Simulation summary

* Mg2GeSe4 (I-42m): GGA-PBEsol cell volume per atom 27.1 Å³ per atom
* GaSbO4 (C2/m): optB88-vdW cell volume per atom 13.3 Å³ per atom
* ErVO4 (I4_1/a): GGA-PBEsol cell volume per atom 11.4 Å³ per atom; vs experiment: ErVO4 (I41/amd): volume 13.17 Å³/atom (diffraction)
* Zn5S2SeTe2 (Cm): r²SCAN+rVV10 cell volume per atom 23.2 Å³ per atom
* PdNiCu2 (R-3m): r²SCAN cell volume per atom 12.2 Å³ per atom
* BaTl2O2 (R-3m): rev-vdW-DF2 (remark: doubtful: it relaxed to a cell whose proportions differ from the given one's by over 8%) cell volume per atom 22.7 Å³ per atom
* Mg2SeCl2 (P-3m1): r²SCAN+D3(BJ) cell volume per atom 21.3 Å³ per atom
* Ta2NbMo8 (C2/m): PET-OMat-S (machine-learned potential) cell volume per atom 16.4 Å³ per atom
* CdIrRhAl (F-43m): PET-OMat-S (machine-learned potential) cell volume per atom 15.3 Å³ per atom
* ordered Mg0.75Zn0.25Te (Cm): LDA cell volume per atom 31.5 Å³ per atom
* Ag6Au2Al (Immm): EAM (force field) cell volume per atom 16.8 Å³ per atom
* UN2 (Fm-3m): PET-OMat-S (machine-learned potential) cell volume per atom 12.2 Å³ per atom; vs experiment: volume 12.40 Å³/atom (diffraction)
* Ru2AgCu3 (Pm): GGA-PBEsol cell volume per atom 13.2 Å³ per atom
* BaSr3Rh4Co4Sn8 (I4mm): GGA-PBEsol cell volume per atom 20.9 Å³ per atom
* ordered In0.25Al0.75Sb (Cm): BEEF-vdW cell volume per atom 32.1 Å³ per atom
* AgInTe2 (I-42d): GGA-PBEsol cell volume per atom 33.0 Å³ per atom; vs experiment: volume 33.02 Å³/atom (diffraction)
* Fe3Pt6Mn2Ni (C2/m): HSE (remark: not the ground state; doubtful: the cell isn't fully relaxed) cell volume per atom 14.5 Å³ per atom
* In3Se2S2 (C2/m): r²SCAN+rVV10 cell volume per atom 23.5 Å³ per atom
* Ir3PtAl4 (Pmmm): GGA-PBEsol cell volume per atom 13.6 Å³ per atom
* Ba4Bi2S (C2/m): PET-OMat-S+D3(BJ) (machine-learned potential) cell volume per atom 40.2 Å³ per atom
* Sr3Cd2P4 (C2/m): PET-OMat-S+D3(BJ) (machine-learned potential) cell volume per atom 24.0 Å³ per atom
* Ba2Sr3Pd (Immm): SevenNet-0 (machine-learned potential) cell volume per atom 51.4 Å³ per atom
* IrIn2 (I4/mcm): r²SCAN+rVV10 cell volume per atom 19.8 Å³ per atom
* B4PAsBiSb (Pm): r²SCAN cell volume per atom 15.9 Å³ per atom